HSE06 + SOC run on Bi2Sn4Se7 (C2/m), n-type conduction finished: Seebeck coefficient at 600 K and a carrier concentration of 1e+18 cm⁻³ = -51 μV/K, Seebeck coefficient at 600 K and a carrier concentration of 1e+19 cm⁻³ = -56 μV/K, Seebeck coefficient at 600 K and a carrier concentration of 1e+20 cm⁻³ = -84 μV/K, Seebeck coefficient at 600 K and a carrier concentration of 1e+21 cm⁻³ = -34 μV/K
r2SCAN+rVV10 run on MgSnAsP (Cc) finished: average on-site harmonic force constant for magnesium = 99 N/m, average on-site harmonic force constant for tin = 178 N/m, average on-site harmonic force constant for arsenic = 144 N/m, average on-site harmonic force constant for phosphorus = 153 N/m
DFT-r2SCAN run on SrAg2SiSe2S2 (C2) finished: max. EO coefficient r_ij = 3.23 pm/V, maximum electro-optic figure of merit n³r = 49.6 pm/V, largest n³r divided by the dielectric constant along the field = 3.34 pm/V
DFT-r2SCAN run on lanthanum beryllate (La2Be2O5) (C2/c) finished: La RMS displacement per axis at 298 K = 0.075 Å, Be RMS displacement per axis at 298 K = 0.074 Å, O RMS displacement per axis at 298 K = 0.089 Å
r2SCAN+rVV10 run on BiGa2AlSe6 (C2/c), at 300 K finished: κ_L ∥ a (within one 100 nm grain) = 0.47 W/mK, κ_L ∥ b (within one 100 nm grain) = 0.71 W/mK, κ_L ∥ c (within one 100 nm grain) = 1.2 W/mK
DFT-r2SCAN run on CuCo4GaSe8 (F-43m) finished: vibrational Helmholtz free energy at 50 K = 36 meV/atom, vibrational Helmholtz free energy at 100 K = 33 meV/atom, vibrational Helmholtz free energy at 200 K = 18 meV/atom, vibrational Helmholtz free energy at 298 K = -8 meV/atom, vibrational Helmholtz free energy at 600 K = -129 meV/atom, vibrational Helmholtz free energy at 1000 K = -348 meV/atom
DFT-PBEsol run on Fe5Pt3 (Cmmm) finished: electronic mean free path λ at room temperature weighted by contribution to the current = 30 nm, spin polarisation of the current towards the majority spin = 90 %
DFT-r2SCAN run on CdZnS2 (Cm) finished: refractive index n_b (E ∥ b) = 2.337, RI for light linearly polarised in the direction θ = 86° (from z), φ = 0° (from x) = 2.342, RI for light linearly polarised in the direction θ = 4° (from z), φ = 180° (from x) = 2.358
DFT-r2SCAN run on PrRh2Ge2 (I4/mmm) finished: % change in a per 1% change in cell volume = 0.28, percent expansion of the c axis for 1% volume expansion = 0.44
DFT-r2SCAN run on indium monosulfide (InS) (R3m) (remark: without LO-TO splitting) finished: highest-frequency Γ mode without LO–TO splitting = 271 cm⁻¹ [measured: InS (Pnnm): highest zone-centre phonon 317.6 cm⁻¹ (single crystal, 300 K, Raman scattering)]
r2SCAN+U run on La2ZnNiO6 (R-3) finished: maximum phonon frequency = 676 cm⁻¹, mean vibrational frequency = 317 cm⁻¹, Debye characteristic temperature from the first moment of the phonon spectrum = 608 K, largest phonon band gap = 18 cm⁻¹, zero-point vibrational energy (ZPVE) = 59.0 meV/atom, specific heat at constant volume at 298 K = 0.402 kJ/(kg K)
DFT-r2SCAN run on potassium fluorotitanate (K2TiF6) (P-3m1) finished: specific heat at constant volume at 298 K = 0.800 kJ/(kg K)